r²SCAN run on Sc2Ir3Al [Cmmm] finished: phonon-limited resistivity at 300 K = 4.9 μΩ cm
GGA-PBEsol run on Tm3Os [Pnma] finished: phonon-limited resistivity at 300 K = 101.3 μΩ cm
r²SCAN run on Ho3Cu4Sn4 [C2/m] finished: phonon-limited resistivity at 300 K = 22.3 μΩ cm
r²SCAN run on BaPd5Ge3 [Cmcm] finished: phonon-limited resistivity at 300 K = 46.9 μΩ cm
GGA-PBEsol run on alpha-ThSi2-type LaSi2 [I41/amd] finished: phonon-limited resistivity at 300 K = 20.1 μΩ cm; vs experiment: resistivity = 236 μΩ cm (tetragonal)
GGA-PBEsol run on Ti2SnSi3 [Pmmn] finished: phonon-limited resistivity at 300 K = 29.5 μΩ cm
r²SCAN run on HoTl [Pm-3m] finished: phonon-limited resistivity at 300 K = 33.4 μΩ cm
r²SCAN run on NbPSe [Immm] finished: phonon-limited resistivity at 300 K = 56.4 μΩ cm
r²SCAN run on Nb8InC4 [C2/m] finished: phonon-limited resistivity at 300 K = 67.8 μΩ cm
r²SCAN run on Ta8InC4 [C2/m] finished: phonon-limited resistivity at 300 K = 61.6 μΩ cm
r²SCAN run on Nd2NCl [P63/mmc] finished: phonon-limited resistivity at 300 K = 32.8 μΩ cm
r²SCAN run on Y6PtS5 [C2/m] finished: phonon-limited resistivity at 300 K = 61.4 μΩ cm
GGA-PBEsol run on NaSn3Te4 [Cmmm] finished: phonon-limited resistivity at 300 K = 92.2 μΩ cm
r²SCAN run on NdSb [Fm-3m] finished: phonon-limited resistivity at 300 K = 27.4 μΩ cm
r²SCAN run on ThZrSb [I4/mmm] finished: phonon-limited resistivity at 300 K = 48.2 μΩ cm
r²SCAN run on Ti3Ta2C4 [C2/m] finished: phonon-limited resistivity at 300 K = 28.9 μΩ cm
GGA-PBEsol run on TiWB2 [Amm2] finished: phonon-limited resistivity at 300 K = 11.6 μΩ cm
r²SCAN run on Zr3SbN [Cmcm] finished: phonon-limited resistivity at 300 K = 58.5 μΩ cm
r²SCAN run on Sm2NiP2 [P63/mmc] finished: phonon-limited resistivity at 300 K = 39.0 μΩ cm
r²SCAN run on Pm3CO2 [C2/c] finished: phonon-limited resistivity at 300 K = 22.7 μΩ cm
r²SCAN run on Ti2GaGe3 [Amm2] finished: phonon-limited resistivity at 300 K = 22.1 μΩ cm
r²SCAN run on Th2Pd [I4/mcm] finished: phonon-limited resistivity at 300 K = 50.7 μΩ cm
GGA-PBEsol run on filled Re3B-type V3PN finished: phonon-limited resistivity at 300 K = 70.8 μΩ cm; vs experiment: resistivity = 340 μΩ cm (polycrystal, 300 K, DC four-probe)
r²SCAN run on HfTi3N4 [Cmmm] finished: phonon-limited resistivity at 300 K = 23.0 μΩ cm